| Crystal | Space group | Case | Theory | Remark | Result | measured |
|---|---|---|---|---|---|---|
| orthorhombic tridymite (silicon dioxide) | C222_1 | under uniaxial strain of +2% in the [001] direction | HSE06@PBE | - | theoretical smallest direct gap 7.318 eV | unstrained SiO2 (P42/mnm): optical gap 8.75 eV (single crystal, 290 K, optical absorption threshold) |
| monoclinic Ge1 O4 Sn3 | C2/m | - | mBJ | - | theoretical smallest direct gap 1.182 eV | - |
| rhombohedral O1 Zr3 | R32 | strained +2.25% in shear between [0001] and [1-100] | GGA-PBE | - | density of states within about 0.4 eV of the Fermi level 0.655 states/eV per atom; energy relative to the unstrained cell 2.111 meV/atom; shear stress 1.653 GPa | - |
| orthorhombic Co2 Ni3 Si10 | Immm | under uniaxial strain of -1.5% in the [100] direction | SevenNet-l3i5 (machine-learned potential) | - | energy relative to the unstrained cell 0.836 meV/atom; uniaxial stress, positive in tension -1.340 GPa | - |
| rhombohedral Cu2 F1 P1 | R-3m | at 2 GPa | PET-MAD-S 1.6 (machine-learned potential) | - | volume 12.2 Å³ per atom | - |
| monoclinic Co1 Pt3 Si4 | P2_1/m | (010) biaxial strain, ε = +3% | GGA-PBEsol | - | longest distance from Si to its first shell of neighbours 3.147 Å; strain normal to the (010) plane -3.610 % | - |
| GaAlB2N4 | Cm | - | GGA-PBEsol | doubtful | mean electron effective mass 0.73 electron masses | - |
| orthorhombic Hg2 S3 Se1 Zn2 | Pmm2 | under uniaxial strain of +0.8% in the [100] direction | Stillinger-Weber (force field) | - | volume 23.2 Å³ per atom | - |
| monoclinic Ge1 O4 Sn2 Zn1 | Cm | (100) biaxial strain, ε = +2.4% | GGA-PBE | - | longest distance from Zn to its first shell of neighbours 2.073 Å; strain normal to the (100) plane -0.199 % | - |
| rhombohedral Li2 Mg1 Mn1 Pd4 | R-3m | (0001) biaxial strain, ε = -2.4% | GGA-PBEsol | - | density of states within about 0.2 eV of the Fermi level 0.247 states/eV per atom; spin polarisation near the Fermi level -3.10 %; largest spin moment on one atom 3.778 μB; energy relative to the unstrained cell 12.00 meV/atom; mean in-plane stress, positive in tension -5.702 GPa | - |
| tetragonal Ba2YTaO6 (barium yttrium tantalate) | P4/mmm | - | GGA-PBE | doubtful: it includes the strain energy of another functional's geometry | formation energy -3.16 eV per atom | - |
| monoclinic Ba4 Cl7 I1 | Pm | - | vdW-DF-cx | - | theoretical smallest direct gap 4.449 eV | - |
| orthorhombic Hf1 O6 Sr2 Ti1 | Amm2 | under uniaxial strain of -1% in the [010] direction | GGA-PBE | doubtful: the k-points may have missed a band edge, or a crossing of bands | mean electron effective mass 2.20 electron masses | - |
| CuGaW2O8 | P2 | - | GGA-PBE | - | volume 11.1 Å³ per atom | - |
| monoclinic Bi2 Sb2 Se3 Te3 | Cm | - | PBE+D3(BJ) | - | shortest distance from Se to its first shell of neighbours 2.789 Å; longest distance from Se to its first shell of neighbours 2.892 Å | - |
| orthorhombic Be3 Cd1 Hg1 Se5 | Imm2 | under uniaxial strain of -2.4% in the [100] direction | MACE-MPA-0+D3(BJ) (machine-learned potential) | - | energy relative to the unstrained cell 3.238 meV/atom; uniaxial stress, positive in tension -2.119 GPa | - |
| orthorhombic Ge1 Ir2 Si1 | Pmn2_1 | under uniaxial strain of -3% in the [100] direction | PET-OMAD-S (machine-learned potential) | - | energy relative to the unstrained cell 0.719 meV/atom; uniaxial stress, positive in tension -0.364 GPa | - |
| orthorhombic H4 Li3 Na1 | Pmmm | (100) biaxial strain, ε = -1.5% | GGA-PBE | - | lattice constant a 2.989 Å; lattice constant b 4.208 Å; lattice constant c 5.961 Å; density 1.060 g/cm³; mean distance to the nearest neighbour 2.038 Å; shortest distance from Li to its first shell of neighbours 1.988 Å | - |
| monoclinic Co1 Cu1 Pt2 | P2/m | - | EAM (force field) | - | shear modulus (Hill average) 59.05 GPa; Young's modulus (Hill average) 162.1 GPa; Poisson's ratio (Hill average) 0.373; longitudinal speed of sound in a polycrystal 4.197 km/s; transverse speed of sound in a polycrystal 1.889 km/s; elastic Debye temperature 270.7 K | - |
| orthorhombic barium indate | - | under uniaxial strain of -1.5% in the [100] direction | GGA-PBEsol | doubtful | hole mass (harmonic mean over directions) 0.721 m_e | - |
| orthorhombic Ag1 Cr1 La4 O8 | Cmmm | - | PBE+U | - | net magnetic moment 0.00 μB per atom | - |
| cubic Eu5 Ni6 Pb4 Sn14 | F-43m | - | PBE+U | - | volume 24.8 Å³ per atom | - |
| trigonal Bi4 Cr3 Ni1 | P-3m1 | - | LAK | - | net magnetic moment 1.35 μB per atom | - |
| monoclinic In1 N7 Sc5 Y1 | Cm | (001) biaxial strain, ε = +2% | GGA-PBE | - | energy relative to the unstrained cell 10.79 meV/atom; mean in-plane stress, positive in tension 6.751 GPa | - |
| Mg2 Se6 Sn1 Te1 | - | ultrathin sheet | r²SCAN+D3(BJ) | - | ionization potential 5.82 eV | - |
| trigonal Ag2 Ga2 S1 Se3 | P3m1 | - | PBE+D3(BJ) | - | formation energy -0.08 eV per atom | - |
| cubic CoRh2O4 (cobalt rhodite) | Fd-3m | - | PBE+U | - | largest spin moment on one atom 2.640 μB | ordered moment 3.11 μB (cubic spinel, for Co, 4 K, neutron powder diffraction) |
| hexagonal As3 Ga2 In1 | P6_3mc | - | PBE+D3(BJ) | - | theoretical band gap 0.00 eV | - |
| tetragonal F7 K1 Mn1 Rb2 | P4/mbm | - | PBE+U | - | net magnetic moment 0.27 μB per atom | - |
| tetragonal Ge3 Si2 Sn1 | I-4m2 | - | GFN1-xTB (tight binding) | - | lowest optical phonon at the zone centre (negative if imaginary) 47.03 cm⁻¹ | - |
| rhombohedral Ga1 N4 Sc3 | R-3m | fixed Sc3InN4 cell | GGA-PBE | - | theoretical smallest direct gap 1.582 eV | - |
| monoclinic Hf1 Mo1 N2 | C2/m | - | r²SCAN | - | density 11.74 g/cm³; mean distance to the nearest neighbour 2.189 Å; lattice constant a 12.27 Å; lattice constant b 2.986 Å; lattice constant c 5.146 Å; β of the conventional cell 114.8 ° | - |